Simulation summary

Q: What does PBEsol give for LaYAl2O6 (space group R32) (-1.2% biaxial strain in the (0001) plane)?
A: The lowest q = 0 optical phonon frequency ν_opt (minus sign if imaginary) is -101.8 cm⁻¹, the mean clamped-ion dielectric constant is 4.516, the long-wavelength refractive index n_∞ averaged over polarisation directions is 2.125 and the linear birefringence (e-ray index minus o-ray index) is -0.031.

Q: What does PET-MAD-S 1.6 (machine-learned potential) give for VWO5 (space group #107)?
A: The lowest q = 0 optical phonon frequency ν_opt (minus sign if imaginary) is -208.7 cm⁻¹.

Q: What does WC give for ordered Cs0.5Li0.5Cl0.5Br0.5 (space group #160)?
A: The lowest q = 0 optical phonon frequency ν_opt (minus sign if imaginary) is 66.05 cm⁻¹.

Task: estimate the PET-MAD-S 1.6 (machine-learned potential) result for ZnGaAl (space group #99) (remark: doubtful: it relaxed to a cell whose proportions differ from the given one's by over 8%).
Answer: lowest q = 0 optical phonon frequency ν_opt (minus sign if imaginary) 55.91 cm⁻¹

Q: What does PBEsol give for Pb2ZrTiO6 (space group P4/mmm)?
A: The lowest q = 0 optical phonon frequency ν_opt (minus sign if imaginary) is -252.7 cm⁻¹ and the mean clamped-ion dielectric constant is 7.677.
When PbZr0.5Ti0.5O3 (perovskite, P4mm) is measured, the electronic permittivity is 5.64 (film, spectroscopic ellipsometry).

Task: estimate the PET-OMat-S (machine-learned potential) result for ordered Ta0.5Nb0.5Co3Al2 (space group #25).
Answer: lowest q = 0 optical phonon frequency ν_opt (minus sign if imaginary) 110.3 cm⁻¹

Q: What does MACE-MPA-0 (machine-learned potential) give for Li2MgNb2O7 (space group #139)?
A: The lowest q = 0 optical phonon frequency ν_opt (minus sign if imaginary) is -230.8 cm⁻¹.

Q: What does SevenNet-0 (machine-learned potential) give for Mo3MnN4 (space group P2/m)?
A: The lowest q = 0 optical phonon frequency ν_opt (minus sign if imaginary) is -93.38 cm⁻¹.